Al₂CdO₄ (R3m) / r2SCAN / ΔHf: -2.66 eV per atom [measured: Al2CdO4 (phase not stated): formation enthalpy -2.842 eV/atom (298 K)]
Ba3Sc4O9 (R-3m) / HSE06 / computed smallest direct gap: 5.24 eV / computed Eg (with SOC): 4.95 eV
low-temperature V₃O₅ / r2SCAN+U+rVV10 / G: 94 GPa / modulus of elasticity: 246 GPa
Ga₃ScN₄ (Cm), (010) surface plane / r2SCAN / γ_surf: 1.60 J m-2
GdZrSb (I4/mmm) / r2SCAN (remark: the magnetic order is undecided) / total magnetic moment per atom: 0.00 Bohr magnetons per atom
Sc₄Se₂S₃ (C2/m), (312̄) surface plane / r2SCAN / work function φ: 3.57 eV
Ga₂TcHf₂ (P4/mbm), (201) surface plane / r2SCAN / work function φ: 4.51 eV
ullmannite-type PdSbS, (100) surface plane, sites: 1 / RPA, on RPBE's structures / E_ads(C) from the RPA: 3.50 eV / CH₃ adsorption energy E_ads calculated within the random-phase approximation (RPA): 0.54 eV / RPA adsorption energy of C relative to that of CH₃: 2.96 eV
BeAg₂GeTe₄ (I4̄) / r2SCAN+rVV10 / theoretical density: 5.94 g/cc / energy relative to the most stable decomposition products: 1 meV/atom / energy of cohesion: 3.20 eV per atom
BeZnSi2P4 (I-4) / a search for surface states (r2SCAN) (remark: may differ on a face or cut of like energy) / computed extension of empty surface states into the gap from the conduction band edge: 0.71 eV / computed extent of occupied surface states into the band gap: 0.00 eV / computed total extent of surface states into the band gap: 0.71 eV
Zr3Ge (P42/n) / LDA / computed bandgap: 0.00 eV [measured: band gap 0 eV (tP32 (Ti3P), a metal, no gap)]
TlPt₈Ba₃ (R3m), element: Tl / r2SCAN, harmonic / lowest zone-centre optical mode frequency calculated with r2SCAN (negative if imaginary): 44 1/cm / highest zone-centre mode frequency from r²SCAN, neglecting LO–TO splitting: 174 1/cm / r2SCAN minimum phonon frequency ω_min over cell-doubling modes (< 0 if imaginary): 26 1/cm / largest-magnitude imaginary frequency in the r2SCAN phonon spectrum (shown as negative, 0 if none): 0 1/cm / highest phonon frequency calculated with r2SCAN: 174 1/cm / mean phonon wavenumber at the r²SCAN level: 97 1/cm
Zr₅Ge₃ (P6₃/mcm), (112̄2) surface plane / r2SCAN / work function φ: 3.67 eV
Zn₃MgS₄ (P4̄3m) / DD-r2SCANH with spin-orbit coupling / computed bandgap: 4.24 eV [measured: Zn0.75Mg0.25S (alloy, P63mc): band gap 3.95 eV (film, 300 K, optical transmission)]
Ca2TaMoO6 (P21/c), (010) surface / r2SCAN+U / γ_surf: 1.58 J m-2
Pr₂TeS (R3m) / r2SCAN+rVV10 / G: 42 GPa / modulus of elasticity: 106 GPa
Mn₂Ge (P6₃/mmc) / r2SCAN / maximum on-site magnetic moment: 3.69 μ_B / μ_0M_s: 0.00 T / modulus of the electron spin polarization P(EF): 0.00 % / E(lowest non-FM order) − E(FM): -58 meV per magnetic atom
Aurivillius-phase Nb₂Bi₂PbO₉ (Cmc2₁) / HSE06 / ΔHf: -1.98 eV per atom
BaSrGaTaO6 (F-43m) / r2SCAN / theoretical density: 7.47 g/cc / energy relative to the most stable decomposition products: 8 meV/atom / energy of cohesion: 6.19 eV per atom
PrPd3Au2 (P6/mmm) / r2SCAN / ΔHf: -0.60 eV per atom
InCdAgS₃ (I4̄2d) / r2SCAN+rVV10 / G: 14 GPa / modulus of elasticity: 40 GPa
Al₂Au₂Na (P4/nmm) / r2SCAN / ΔHf: -0.41 eV per atom
Pt2In3 (P-3m1) / r2SCAN+rVV10 / ΔHf: -0.59 eV per atom
SrSiF₆ (R3̄) / r2SCAN / total magnetic moment per atom: 0.00 Bohr magnetons per atom